Relaxed structures from a DFT study of interstitial Pt in LiTaO3 (R3c)

They can include metastable forms and reference structures, such as a clean host or a free molecule. Learned potentials proposed many of the starting structures, and made any amorphous part.

A periodic cell (Li16O48PtTa16, charge +1, atomic moments summing to 0.9 μB), relaxed in r2SCAN with forces of up to 0.33 eV/Å left:
81
Lattice="5.1374 -8.8982 0 -5.1374 -8.8982 0 -5.1374 -2.9661 -9.201" pbc="T T T"
Li -2.652 -7.352 -9.15
Li -2.571 -16.338 -9.134
Li 0.009 -11.85 -9.1
Pt -3.897 -12.646 -8.571
Ta -5.255 -14.975 -8.5
Ta -2.459 -10.25 -8.486
Ta -5.171 -5.922 -8.451
Ta -7.659 -10.409 -8.445
O -4.166 -19.482 -7.464
O -4.149 -16.213 -7.529
O -6.916 -15.066 -7.539
O -1.685 -15.023 -7.494
O -1.488 -11.611 -7.5
O -7.036 -8.849 -7.507
O -1.881 -8.795 -7.458
O -4.184 -7.254 -7.47
O -4.508 -4.401 -7.477
O -6.712 -11.706 -7.425
O -4.128 -10.602 -7.434
O -4.761 -13.635 -7.079
Li -5.101 -17.825 -6.884
Li -5.152 -8.894 -6.883
Li -2.577 -4.437 -6.876
Li -2.39 -13.372 -6.634
Ta -2.576 -16.321 -6.19
Ta 0.019 -11.843 -6.151
Ta -5.171 -11.848 -6.098
Ta -2.621 -7.381 -6.142
O -3.592 -17.633 -5.204
O -3.183 -14.806 -5.18
O -1.017 -13.172 -5.204
O -3.503 -12.097 -5.181
O -5.81 -10.314 -5.185
O -0.671 -10.309 -5.192
O -3.574 -8.755 -5.21
O -6.067 -7.623 -5.209
O -0.958 -7.553 -5.174
O -3.255 -5.86 -5.164
O -6.185 -13.126 -5.066
O -3.508 -3.137 -5.147
Li -5.123 -14.758 -4.661
Li -2.567 -19.255 -4.611
Li -0.055 -14.807 -4.553
Li -2.587 -10.424 -4.592
Ta -5.137 -8.872 -3.891
Ta -0.028 -8.864 -3.933
Ta -2.568 -13.36 -3.835
Ta -2.598 -4.458 -3.838
O -1.643 -18.018 -2.951
O -1.556 -14.688 -2.904
O -4.222 -13.562 -2.886
O 0.881 -13.498 -2.857
O -1.951 -11.806 -2.922
O -4.159 -10.225 -2.921
O -4.477 -7.356 -2.905
O 0.599 -7.38 -2.854
O -1.93 -2.904 -2.875
O 0.953 -10.142 -2.833
O -1.609 -9.086 -2.816
O -1.606 -5.747 -2.842
Li -2.581 -16.309 -2.373
Li -0.055 -11.81 -2.281
Li 0 -2.981 -2.268
Li -2.56 -7.401 -2.221
Ta 0.054 -14.833 -1.583
Ta -2.659 -10.403 -1.584
Ta 2.616 -10.412 -1.642
Ta -0.005 -5.895 -1.55
Li -0.226 -8.895 -1.201
O 2.074 -8.637 -0.85
O -0.927 -16.128 -0.555
O -0.729 -13.376 -0.57
O 1.525 -11.751 -0.634
O -3.648 -11.717 -0.61
O -1.015 -10.709 -0.648
O -3.208 -8.859 -0.575
O -0.999 -7.256 -0.61
O -3.472 -6.141 -0.593
O -0.681 -4.384 -0.586
O -0.944 -1.66 -0.577
O 1.628 -6.067 -0.535

A periodic cell (Li16O48PtTa16, charge +3, atomic moments summing to 0.9 μB), relaxed in r2SCAN with forces of up to 0.38 eV/Å left:
81
Lattice="5.1374 -8.8982 0 -5.1374 -8.8982 0 -5.1374 -2.9661 -9.201" pbc="T T T"
Li -2.603 -7.377 -9.077
Li -5.171 -11.841 -8.672
Ta -5.184 -14.768 -8.454
Ta -2.637 -10.355 -8.45
Ta -5.2 -5.891 -8.478
Ta -7.72 -10.353 -8.346
O -4.25 -19.433 -7.496
O -4.172 -16.103 -7.534
O -6.846 -15 -7.535
O -1.712 -14.976 -7.513
O -1.614 -11.675 -7.515
O -7.082 -8.802 -7.504
O -2.007 -8.815 -7.513
O -4.196 -7.206 -7.511
O -4.546 -4.351 -7.524
O -4.567 -13.253 -7.448
O -6.766 -11.69 -7.424
O -4.26 -10.586 -7.45
Li -5.22 -17.723 -7.049
Li -2.637 -13.283 -6.925
Li -5.153 -8.864 -6.872
Li -2.628 -4.45 -6.869
Ta -2.589 -16.216 -6.204
Ta -0.074 -11.859 -6.194
Ta -2.649 -7.369 -6.183
Ta -5.184 -11.846 -6.049
O -3.583 -17.608 -5.253
O -0.963 -7.559 -5.253
O -3.275 -14.735 -5.19
O -1.061 -13.163 -5.201
O -5.865 -10.299 -5.176
O -0.729 -10.306 -5.218
O -3.644 -8.682 -5.209
O -6.127 -7.574 -5.211
O -3.268 -5.823 -5.229
O -3.567 -3.127 -5.194
O -6.179 -13.162 -5.122
O -3.526 -12.004 -5.141
Li -0.028 -14.816 -4.593
Li -2.643 -10.296 -4.614
Li 2.53 -10.352 -4.537
Li -0.093 -5.896 -4.541
Ta 0.017 -8.851 -4.097
Ta -2.623 -13.32 -3.899
Ta -5.22 -8.877 -3.889
Ta -2.692 -4.376 -3.894
O -4.644 -7.296 -2.954
O -1.709 -17.969 -2.896
O -1.658 -14.636 -2.876
O -4.269 -13.521 -2.895
O 0.838 -13.523 -2.906
O -1.935 -11.78 -2.899
O -4.151 -10.152 -2.906
O 0.912 -10.106 -2.89
O -1.648 -8.997 -2.894
O 0.542 -7.368 -2.885
O -1.651 -5.775 -2.921
O -2.022 -2.876 -2.902
Li 0.009 -11.804 -2.287
Li 2.498 -7.41 -2.306
Li -0.1 -2.911 -2.294
Pt -2.583 -7.383 -2.028
Ta -0.167 -14.756 -1.582
Ta -2.607 -10.468 -1.621
Ta 2.526 -10.348 -1.571
Ta 0.039 -5.858 -1.565
Li 0.008 -8.863 -1.53
O -3.261 -8.774 -0.677
O -3.489 -6.098 -0.68
O -1.049 -16.114 -0.583
O -0.704 -13.243 -0.596
O -3.609 -11.668 -0.593
O 1.489 -11.644 -0.612
O -0.948 -10.441 -0.609
O 1.786 -8.809 -0.613
O 1.629 -6.077 -0.596
O -0.704 -4.372 -0.613
O -0.972 -1.651 -0.613
O -0.869 -7.302 -0.482
Li 2.507 -13.273 -0.02
Li 5.074 -8.85 -0.015

A periodic cell (Li16O48PtTa16, charge -2), relaxed in r2SCAN with forces of up to 0.36 eV/Å left:
81
Lattice="5.1374 -8.8982 0 -5.1374 -8.8982 0 -5.1374 -2.9661 -9.201" pbc="T T T"
Li -0.098 -11.794 -9.133
Li -2.581 -7.37 -9.133
Ta -5.13 -14.951 -8.586
Pt -3.876 -12.681 -8.502
Ta -7.657 -10.4 -8.463
Ta -5.168 -5.896 -8.466
Ta -2.69 -10.329 -8.393
O -6.86 -15.122 -7.591
O -4.113 -16.235 -7.534
O -1.65 -15.017 -7.459
O -6.696 -11.696 -7.48
O -1.438 -11.582 -7.475
O -7.051 -8.83 -7.524
O -4.173 -7.216 -7.459
O -4.475 -4.396 -7.47
O -4.139 -19.465 -7.447
O -1.86 -8.862 -7.381
O -4.209 -10.116 -7.203
O -4.784 -13.654 -7.058
Li -5.127 -17.825 -6.948
Li -7.601 -13.388 -6.86
Li -5.242 -8.696 -6.744
Li -2.367 -13.34 -6.647
Ta -5.052 -11.778 -6.263
Ta -2.6 -16.312 -6.188
Ta 0.019 -11.836 -6.167
Ta -2.571 -7.411 -6.213
O -3.565 -17.645 -5.175
O -3.21 -14.795 -5.194
O -1.007 -13.188 -5.209
O -3.467 -12.072 -5.194
O -5.813 -10.276 -5.191
O -0.659 -10.314 -5.156
O -6.084 -7.6 -5.203
O -0.899 -7.544 -5.159
O -3.164 -5.833 -5.243
O -6.188 -13.02 -5.1
O -3.539 -8.641 -5.085
O -3.515 -3.087 -5.125
Li -5.161 -14.662 -4.778
Li -2.613 -10.37 -4.609
Li -5.092 -5.916 -4.516
Li -2.505 -1.486 -4.507
Ta -5.2 -8.933 -3.884
Ta -0.025 -8.846 -3.935
Ta -2.563 -4.436 -3.888
Ta -2.561 -13.355 -3.849
O 0.862 -13.615 -3.003
O -1.671 -18.077 -2.903
O -1.608 -14.704 -2.91
O -4.228 -13.55 -2.901
O -1.941 -11.816 -2.93
O -4.153 -10.261 -2.93
O -4.545 -7.396 -2.871
O -1.579 -5.77 -2.878
O 0.923 -10.16 -2.795
O -1.612 -9.067 -2.814
O 0.65 -7.408 -2.818
O -1.921 -2.948 -2.848
Li -0.013 -11.94 -2.281
Li -2.614 -7.371 -2.272
Li -0.044 -2.959 -2.301
Li 2.613 -7.464 -2.244
Ta 0.007 -14.855 -1.567
Ta -2.658 -10.396 -1.588
Ta -0.009 -5.896 -1.581
Ta 2.476 -10.51 -1.538
Li -0.195 -8.931 -1.162
O 1.511 -12.114 -0.857
O 2.071 -8.663 -0.765
O -0.759 -13.347 -0.67
O -1.036 -10.71 -0.672
O -3.644 -11.722 -0.616
O -3.24 -8.875 -0.568
O -1.01 -7.265 -0.636
O -3.481 -6.179 -0.614
O -0.668 -4.399 -0.577
O -1.004 -16.073 -0.537
O 1.593 -6.074 -0.528
O -0.977 -1.683 -0.545
Li -2.57 -4.546 0

A periodic cell (Li16O48PtTa16, charge +6, atomic moments summing to 1.8 μB), relaxed in r2SCAN with forces of up to 0.13 eV/Å left:
81
Lattice="5.1374 -8.8982 0 -5.1374 -8.8982 0 -5.1374 -2.9661 -9.201" pbc="T T T"
Ta -5.218 -6.039 -8.567
Ta -5.077 -14.847 -8.521
Ta -2.608 -10.454 -8.524
Ta -7.775 -10.364 -8.396
O -6.783 -15.037 -7.56
O -1.555 -11.756 -7.566
O -4.247 -10.666 -7.554
O -1.929 -8.894 -7.599
O -4.144 -16.193 -7.521
O -1.679 -15.06 -7.523
O -4.487 -13.349 -7.47
O -6.781 -11.755 -7.479
O -7.042 -8.883 -7.467
O -4.194 -7.331 -7.53
O -4.493 -4.51 -7.526
O -4.251 -19.482 -7.397
Li -5.188 -17.794 -7.04
Li -2.573 -13.361 -7.032
Li -5.119 -8.99 -6.98
Li -2.577 -4.512 -6.834
Ta -2.548 -7.405 -6.446
Ta -2.588 -16.325 -6.277
Ta 0.019 -12.072 -6.333
Ta -5.272 -11.892 -6.282
O -3.567 -17.69 -5.241
O -3.28 -14.809 -5.243
O -6.145 -13.202 -5.208
O -1.091 -13.181 -5.216
O -3.458 -11.933 -5.183
O -5.741 -10.353 -5.21
O -0.911 -10.428 -5.189
O -3.483 -8.855 -5.197
O -0.982 -7.752 -5.239
O -6.067 -7.589 -5.219
O -3.158 -6.019 -5.218
O -3.557 -3.279 -5.224
Li -0.096 -5.955 -4.684
Li -5.083 -5.891 -4.623
Li -2.58 -1.612 -4.626
Pt -2.596 -10.421 -4.29
Ta -2.626 -13.58 -3.903
Ta -5.298 -8.808 -3.946
Ta 0.153 -8.848 -3.943
Li -2.565 -7.393 -3.882
Ta -2.592 -4.488 -3.882
O -1.981 -11.801 -2.998
O -4.085 -10.272 -3.017
O 0.956 -10.266 -2.952
O -1.749 -9.123 -3.012
O -1.666 -18.02 -2.911
O -1.587 -14.745 -2.912
O -4.25 -13.595 -2.922
O 0.898 -13.636 -2.942
O -4.4 -7.44 -2.927
O 0.643 -7.405 -2.912
O -1.636 -5.907 -2.938
O -1.956 -2.954 -2.946
Li 0.021 -11.933 -2.369
Li -0.053 -3.032 -2.384
Li 2.555 -7.456 -2.152
Li -2.654 -7.418 -1.821
Ta -0.01 -14.86 -1.573
Ta 2.542 -10.439 -1.611
Ta -0.067 -5.995 -1.581
Ta -2.581 -10.404 -1.385
O -1.047 -16.181 -0.665
O -0.638 -13.308 -0.653
O 1.919 -8.906 -0.65
O -0.927 -1.757 -0.652
O -3.556 -11.782 -0.6
O 1.55 -11.75 -0.627
O -0.911 -10.556 -0.589
O -1.09 -7.295 -0.597
O 1.576 -6.218 -0.637
O -0.705 -4.448 -0.641
O -3.281 -8.89 -0.546
O -3.536 -6.2 -0.548
Li -2.56 -13.474 -0.195
Li 5.024 -8.923 -0.117
Li -2.618 -4.498 -0.131
Li 0.02 -8.86 -0.046

A periodic cell (Li38O114PtTa38, charge +6, atomic moments summing to 1.8 μB), relaxed in r2SCAN:
191
Lattice="7.706 10.3812 4.6005 12.8434 -1.483 -4.6005 -5.1374 11.8642 -4.6005" pbc="T T T"
Li 7.73 10.43 -9.153
O 8.373 8.939 -7.517
O 6.151 10.564 -7.53
O 8.637 11.673 -7.533
Li 5.137 8.9 -7.063
Li 10.252 8.882 -6.865
Li 7.724 13.389 -6.919
Ta 10.295 5.924 -6.166
Ta 2.508 10.402 -6.223
Ta 7.754 10.426 -6.225
Ta 10.318 14.87 -6.201
O 4.454 7.445 -5.284
O 6.737 9.038 -5.285
O 4.218 10.215 -5.284
O 12.21 3.026 -5.209
O 9.272 4.604 -5.213
O 6.771 5.717 -5.207
O 11.95 5.714 -5.238
O 9.648 7.453 -5.207
O 1.565 9.076 -5.206
O 11.857 9.062 -5.204
O -0.939 10.192 -5.234
O 9.362 10.168 -5.222
O 1.928 11.923 -5.221
O 7.078 11.907 -5.208
O 12.212 11.908 -5.232
O 4.135 13.528 -5.206
O 9.3 13.514 -5.237
O 6.79 14.629 -5.213
O 11.933 14.617 -5.227
O 9.637 16.374 -5.232
O 11.877 17.906 -5.145
Li 2.537 7.411 -4.695
Li 7.724 7.394 -4.698
Li 5.149 11.891 -4.71
Li 10.288 2.979 -4.563
Li 12.804 7.373 -4.565
Li 10.299 11.838 -4.613
Li 0.01 11.895 -4.612
Li 7.688 16.321 -4.561
Li 12.873 16.268 -4.55
Ta 5.138 8.897 -4.175
Ta 7.693 4.35 -3.953
Ta -0.077 8.958 -3.951
Ta 7.804 13.388 -3.956
Ta 12.857 4.464 -3.867
Ta 10.291 8.894 -3.877
Ta 12.874 13.316 -3.908
Ta -2.556 13.391 -3.908
Ta 2.564 13.366 -3.877
Ta 10.278 0.055 -3.836
Ta 10.225 17.774 -3.836
Ta 15.455 17.768 -3.837
O 8.624 -0.18 -2.913
O 5.784 1.524 -2.92
O 10.943 1.559 -2.907
O 3.578 3.132 -2.924
O 8.724 3.118 -2.927
O 13.883 3.143 -2.94
O 6.068 4.232 -2.927
O 11.221 4.249 -2.909
O 3.238 5.982 -2.889
O 8.341 5.951 -2.922
O 13.491 6.018 -2.936
O 0.99 7.603 -2.919
O 6.118 7.644 -2.94
O 11.279 7.576 -2.908
O -1.66 8.682 -2.926
O 3.569 8.684 -2.926
O 8.616 8.713 -2.889
O 13.737 8.726 -2.914
O 0.63 10.429 -2.927
O 5.737 10.372 -2.932
O 10.911 10.433 -2.925
O 16.086 10.384 -2.924
O -1.573 12.028 -2.92
O 3.56 12.003 -2.889
O 8.712 12.04 -2.925
O 13.85 11.998 -2.936
O 0.923 13.136 -2.923
O 11.201 13.147 -2.919
O 16.329 13.101 -2.939
O 6.09 13.152 -2.923
O -1.903 14.898 -2.938
O 3.211 14.881 -2.908
O 8.353 14.897 -2.928
O 13.494 14.864 -2.932
O 0.988 16.446 -2.918
O 16.426 16.443 -2.907
O 6.123 16.494 -2.909
O 11.258 16.461 -2.915
O 3.457 17.577 -2.934
O 8.591 17.599 -2.907
O 13.776 17.572 -2.93
O 10.894 19.328 -2.932
Li 5.178 5.918 -2.514
Li 2.534 10.355 -2.528
Li 7.703 10.422 -2.522
Li 7.732 1.473 -2.264
Li -0.047 5.915 -2.275
Li 10.318 5.902 -2.276
Li 15.438 14.797 -2.314
Li 5.142 14.889 -2.275
Li 10.273 14.861 -2.262
Li 7.662 19.275 -2.313
Li 15.356 5.903 -2.243
Li 12.805 10.396 -2.231
Li 0.008 14.797 -2.234
Li 5.156 8.89 -1.788
Ta 7.762 7.313 -1.731
Ta 2.461 7.42 -1.723
Ta 5.202 11.968 -1.74
Ta 5.173 2.911 -1.646
Ta -0.027 2.991 -1.557
Ta 10.272 2.99 -1.564
Ta 12.834 7.38 -1.556
Ta 15.423 11.81 -1.6
Ta -0.065 11.863 -1.645
Ta 10.305 11.925 -1.645
Ta 2.602 16.327 -1.557
Ta 7.689 16.3 -1.566
Ta 12.857 16.252 -1.623
Ta 5.087 20.781 -1.597
Ta 17.976 7.417 -1.313
O 4.451 4.521 -0.661
O 9.272 10.496 -0.659
O 1.685 11.685 -0.656
O 1.926 0.062 -0.627
O 4.133 1.658 -0.631
O 1.64 2.757 -0.62
O 6.774 2.774 -0.603
O 9.625 4.528 -0.637
O 1.61 6.128 -0.615
O 6.655 6.149 -0.617
O 11.825 6.096 -0.608
O 9.303 7.23 -0.618
O 14.513 7.189 -0.649
O 4.304 7.436 -0.555
O 6.818 8.904 -0.556
O 12.204 8.943 -0.62
O 1.999 8.965 -0.615
O 14.396 10.536 -0.627
O 19.517 10.534 -0.647
O 6.755 11.581 -0.613
O 17.066 11.645 -0.632
O 11.911 11.65 -0.632
O 4.502 13.339 -0.618
O 9.624 13.38 -0.602
O 14.761 13.369 -0.636
O 1.565 15 -0.62
O 6.679 14.973 -0.637
O 11.83 14.989 -0.621
O 4.221 16.093 -0.608
O 9.336 16.098 -0.605
O 7.058 17.845 -0.609
O 1.929 17.875 -0.647
O 4.12 19.441 -0.63
O 17.273 8.938 -0.541
O 4.294 10.35 -0.549
O 1.67 20.614 -0.547
Li 2.501 4.447 -0.005
Li 7.759 4.441 0.037
Li 10.309 8.842 -0.004
Li 12.811 13.342 -0.013
Li 2.599 13.405 -0.012
Li 7.688 13.4 0.04
Li 5.141 17.779 0.041
Li 15.355 8.896 0.051
Pt 5.133 8.902 0.485
Ta 5.125 5.734 0.641
Ta 2.391 10.49 0.647
Ta 7.887 10.472 0.646
Ta 10.255 5.939 0.735
Ta 12.8 10.37 0.693
Ta 5.142 14.812 0.732
Ta 10.263 14.82 0.725
O 3.511 5.773 1.676
O 5.77 7.494 1.687
O 10.888 7.488 1.661
O 3.598 9.056 1.694
O 8.658 9.054 1.679
O 13.83 9.061 1.669
O 6.04 10.152 1.69
O 11.17 10.185 1.665
O 8.386 11.915 1.683
O 6.171 13.488 1.665
O 8.628 14.624 1.694
O 5.773 16.337 1.691
Li 7.757 7.387 2.362
Li 5.138 11.93 2.361
Li 10.302 11.89 2.367

A periodic cell (Li38O114PtTa38, charge +6, atomic moments summing to 1.8 μB), relaxed in r2SCAN:
191
Lattice="7.706 10.3812 4.6005 12.8434 -1.483 -4.6005 -5.1374 11.8642 -4.6005" pbc="T T T"
O 8.348 8.972 -7.53
O 6.152 10.542 -7.512
O 8.628 11.693 -7.5
Li 5.206 8.86 -6.879
Li 10.232 8.875 -6.853
Li 7.666 13.358 -6.825
Ta 2.641 10.233 -6.35
Ta 10.314 5.971 -6.203
Ta 7.704 10.35 -6.156
Ta 10.277 14.773 -6.202
O 4.107 13.47 -5.281
O 12.205 3.005 -5.23
O 9.3 4.622 -5.24
O 6.794 5.745 -5.221
O 11.931 5.714 -5.228
O 4.485 7.494 -5.231
O 9.644 7.478 -5.234
O 11.869 9.03 -5.193
O 1.533 9.107 -5.201
O 6.688 9.065 -5.207
O 4.164 10.196 -5.21
O 9.382 10.167 -5.247
O -0.868 10.363 -5.203
O 1.679 11.875 -5.206
O 7.062 11.906 -5.22
O 12.17 11.91 -5.179
O 9.255 13.495 -5.234
O 6.767 14.613 -5.228
O 11.902 14.594 -5.188
O 9.618 16.319 -5.237
O 11.831 17.934 -5.229
Li 10.29 2.94 -4.617
Li 2.625 7.403 -4.565
Li 7.697 7.426 -4.564
Li 5.162 11.822 -4.611
Li 7.66 16.306 -4.617
Li 12.836 16.313 -4.561
Li 15.362 20.719 -4.557
Li 12.853 7.38 -4.528
Li 10.238 11.864 -4.522
Pt -0.007 11.864 -4.299
Ta 7.801 4.495 -3.959
Ta -2.734 13.454 -3.973
Ta 2.737 13.465 -3.958
Ta 10.255 17.682 -3.954
Ta 10.288 -0.009 -3.876
Ta 12.878 4.432 -3.896
Ta -0.001 8.694 -3.95
Ta 5.12 8.909 -3.864
Ta 7.673 13.311 -3.891
Li 0.004 14.881 -3.894
Ta 15.417 17.804 -3.863
Ta 10.235 8.887 -3.843
Ta 12.847 13.377 -3.775
O 6.075 4.3 -2.957
O 0.625 10.49 -3.009
O -1.5 12 -3.023
O 0.827 13.174 -3.025
O 8.605 -0.211 -2.887
O 5.818 1.507 -2.941
O 10.898 1.526 -2.917
O 3.554 3.099 -2.93
O 13.862 3.084 -2.947
O 8.709 3.152 -2.929
O 11.2 4.246 -2.919
O 3.205 5.972 -2.907
O 8.349 6.003 -2.926
O 13.483 5.958 -2.914
O 0.985 7.529 -2.912
O 6.123 7.597 -2.91
O 11.271 7.576 -2.916
O -1.626 8.741 -2.936
O 3.46 8.673 -2.926
O 8.601 8.699 -2.911
O 13.767 8.672 -2.923
O 10.899 10.426 -2.916
O 16.049 10.414 -2.909
O 5.742 10.457 -2.936
O 3.49 12.03 -2.939
O 8.693 12.026 -2.917
O 13.836 12.016 -2.894
O 6.021 13.146 -2.942
O 11.19 13.142 -2.884
O 16.331 13.133 -2.917
O -1.814 14.825 -2.931
O 3.25 14.887 -2.911
O 8.342 14.871 -2.922
O 13.513 14.888 -2.88
O 0.948 16.364 -2.927
O 6.128 16.49 -2.915
O 11.293 16.454 -2.931
O 16.443 16.487 -2.937
O 3.446 17.573 -2.925
O 8.634 17.573 -2.932
O 13.777 17.588 -2.913
O 10.947 19.264 -2.921
Li 7.758 1.52 -2.49
Li 7.706 19.219 -2.473
Li 15.422 5.911 -2.307
Li 5.14 6 -2.286
Li 10.277 5.971 -2.271
Li 2.606 10.362 -2.253
Li 7.672 10.384 -2.302
Li 12.832 10.362 -2.271
Li 10.291 14.807 -2.276
Li 15.435 14.843 -2.303
Li -0.012 5.885 -2.225
Li 5.162 14.848 -2.219
Ta 5.187 3.049 -1.856
Li -0.045 14.861 -1.82
Ta -0.084 2.966 -1.643
Ta 10.314 3.028 -1.642
Ta 2.591 7.422 -1.563
Ta 7.681 7.413 -1.567
Ta 12.844 7.391 -1.586
Ta 17.983 7.408 -1.559
Ta 5.073 11.885 -1.601
Ta 10.247 11.851 -1.566
Ta 15.417 11.856 -1.565
Ta 7.716 16.247 -1.649
Ta 2.528 16.335 -1.558
Ta 12.841 16.34 -1.557
Ta 0.002 11.862 -1.39
O 1.676 2.783 -0.664
O 7.029 17.879 -0.675
O 1.954 0.049 -0.594
O 4.24 1.561 -0.592
O 6.722 2.718 -0.598
O 4.528 4.38 -0.591
O 9.616 4.487 -0.607
O 1.561 6.096 -0.621
O 6.675 6.079 -0.628
O 11.812 6.101 -0.61
O 4.214 7.171 -0.606
O 9.325 7.211 -0.6
O 14.485 7.185 -0.612
O 7.033 8.95 -0.619
O 12.204 8.935 -0.622
O 17.334 8.925 -0.598
O 1.913 8.964 -0.649
O 4.104 10.546 -0.639
O 9.238 10.538 -0.607
O 14.399 10.54 -0.616
O 19.55 10.537 -0.601
O 11.903 11.64 -0.612
O 17.06 11.637 -0.61
O 1.664 11.698 -0.6
O 6.741 11.679 -0.628
O 4.479 13.414 -0.632
O 9.625 13.401 -0.621
O 14.785 13.4 -0.615
O 1.528 14.984 -0.612
O 6.682 15.009 -0.633
O 11.835 15.011 -0.61
O 4.178 16.104 -0.613
O 9.334 16.124 -0.607
O 1.913 17.852 -0.618
O 4.157 19.46 -0.617
O 1.656 20.542 -0.628
Li 12.845 13.339 -0.213
Li 10.264 8.906 -0.1
Li 15.388 8.886 -0.125
Li 2.589 4.516 -0.039
Li 7.703 4.504 -0.026
Li 5.121 8.899 0.034
Li 7.699 13.376 -0.02
Li 5.073 17.786 -0.014
Li 2.582 13.378 0.08
Ta 5.136 5.93 0.734
Ta 10.242 5.929 0.72
Ta 12.821 10.347 0.687
Ta 7.61 10.441 0.656
Ta 5.109 14.863 0.714
Ta 10.241 14.86 0.694
Ta 2.589 10.353 0.754
O 3.482 5.688 1.662
O 5.78 7.421 1.702
O 10.909 7.47 1.714
O 3.576 9.026 1.676
O 13.83 9.03 1.676
O 8.637 9.066 1.685
O 6.021 10.161 1.674
O 11.176 10.175 1.667
O 8.325 11.9 1.681
O 6.12 13.505 1.681
O 8.619 14.61 1.676
O 5.792 16.378 1.658
Li 10.23 11.862 2.174
Li 7.644 7.388 2.333
Li 5.091 11.85 2.329
Ta 10.111 8.91 2.874

A periodic cell (Li16O48PtTa16, charge +5, atomic moments summing to 0.9 μB), relaxed in r2SCAN with forces of up to 0.14 eV/Å left:
81
Lattice="5.1374 -8.8982 0 -5.1374 -8.8982 0 -5.1374 -2.9661 -9.201" pbc="T T T"
Li -2.585 -7.421 -9.147
Ta -7.697 -10.361 -8.985
Ta -5.23 -14.896 -8.472
Ta -2.623 -10.292 -8.473
Ta -5.058 -5.953 -8.485
Li -2.595 -13.32 -7.68
O -4.135 -19.445 -7.463
O -1.662 -15.053 -7.524
O -6.831 -15.036 -7.469
O -4.557 -13.281 -7.516
O -1.556 -11.667 -7.504
O -6.828 -11.647 -7.46
O -7.076 -8.954 -7.486
O -1.943 -8.82 -7.483
O -4.146 -7.267 -7.468
O -4.507 -4.412 -7.455
O -4.18 -16.158 -7.441
O -4.224 -10.575 -7.444
Li -5.115 -8.871 -6.875
Li -0.094 -8.867 -6.881
Li -2.595 -4.509 -6.854
Pt -7.739 -10.377 -6.263
Ta -2.568 -16.111 -6.225
Ta -5.022 -11.967 -6.186
Ta -0.173 -11.949 -6.19
Ta -2.592 -7.418 -6.142
O -3.445 -17.805 -5.243
O -6.148 -13.14 -5.184
O -5.995 -10.356 -5.247
O -0.599 -10.339 -5.207
O -3.636 -8.717 -5.169
O -0.94 -7.67 -5.168
O -6.149 -7.644 -5.19
O -3.199 -5.866 -5.171
O -3.46 -3.029 -5.232
O -3.295 -14.778 -5.147
O -0.998 -13.241 -5.14
O -3.483 -12.019 -5.139
Li -2.6 -10.32 -4.597
Li -5.104 -5.957 -4.573
Li -0.071 -5.964 -4.593
Ta -2.589 -13.345 -3.872
Li 2.541 -10.402 -3.948
Ta -5.19 -8.875 -3.841
Ta -0.047 -8.933 -3.818
Ta -2.563 -4.439 -3.843
Li -2.601 -7.398 -2.964
O -1.622 -14.678 -2.877
O -4.232 -13.51 -2.884
O 0.895 -13.545 -2.934
O -1.919 -11.831 -2.886
O -4.166 -10.223 -2.93
O -1.676 -9.12 -2.897
O -4.548 -7.358 -2.912
O 0.65 -7.37 -2.949
O -1.56 -5.757 -2.912
O -1.665 -18.029 -2.831
O 0.988 -10.202 -2.821
O -1.971 -2.92 -2.822
Li 0.016 -11.863 -2.289
Li 2.534 -7.45 -2.294
Li -0.049 -2.926 -2.312
Ta -0.105 -14.805 -1.626
Ta -2.576 -10.462 -1.627
Ta 0.047 -5.869 -1.644
Ta 2.547 -10.384 -1.458
O -0.93 -7.339 -0.683
O -3.479 -6.03 -0.674
O -0.99 -16.112 -0.56
O -0.675 -13.279 -0.605
O -3.597 -11.728 -0.607
O -0.997 -10.582 -0.561
O -3.327 -8.878 -0.646
O 1.644 -6.138 -0.607
O -0.641 -4.449 -0.565
O 1.544 -11.675 -0.485
O 1.929 -8.862 -0.494
O -0.963 -1.698 -0.492
Li 2.575 -13.26 -0.079
Li 0.044 -8.966 -0.043
Li 5.043 -8.91 -0.046
